| Crystal | Space group | Case | measured | Theory | Remark | Result |
|---|---|---|---|---|---|---|
| rhombohedral CdO | R3m, rhombohedral | uniaxial [0001] strain of +1% | unstrained CdO (Fm-3m): volume 12.94 Å³/atom (diffraction) | PBEsol | - | cell volume per atom 16 Å^3/atom |
| Al3InS4Se2 | Cm | - | - | LDA | doubtful | directional harmonic mean hole mass ⟨1/mh*⟩⁻¹ 2.029 m_0 |
| calcium ferrite-type In2SrO4 | - | (001) in-plane biaxial strain of +1.6% | - | PBEsol | - | E_strain 4.916 meV atom⁻¹; avg. in-plane stress (+ = tension) 3.642 GPa |
| Sr2Mg2SiGe | P4mm | -1.5% uniaxial strain along [110] | - | PBEsol | without LO-TO splitting | highest phonon wavenumber at q = 0 (without LO–TO splitting) 291 cm-1 |